DFT results

r2SCAN+rVV10 predicts that Cu1 Fe3 in P6$_{3}$/mmc (remark: doubtful) has a formation energy of 0.17 eV per atom. r²SCAN predicts that Pt3 V2 in Immm (3 GPa) has a volume of 14.2 Å³ per atom. N12 gives CdSc2Zr in P4/mmm (remark: doubtful) a mean Fermi velocity of 2.153 10⁵ m/s. optB88-vdW gives ZrTaSn2S8 in P2/m (+2.4% biaxial strain in the (100) plane) a density of states within about 0.4 eV of the Fermi level of 0.223 states/eV per atom. GGA-PBEsol gives MgPbHg6Se8 in Pm a volume of 29.7 Å³ per atom. As measured, C14H4Br10 (P-1) at ambient pressure has a volume of 17.65 Å³/atom (273 K, diffraction). HSE06+D3 predicts that C14H4Br10 in P-1 (at 2 GPa) has a volume of 16.1 Å³ per atom. SevenNet-l3i5 (machine-learned potential) predicts that Ti4Co2AgIn4 in P2/m (+1.2% biaxial strain in the (001) plane) has a volume of 18.2 Å³ per atom. r²SCAN predicts that Ag1 Br6 K2 Mn1 in C2/m (opposite spins on successive (001) layers) has a density of 4.001 g/cm³ and a mean distance to the nearest neighbour of 2.694 Å.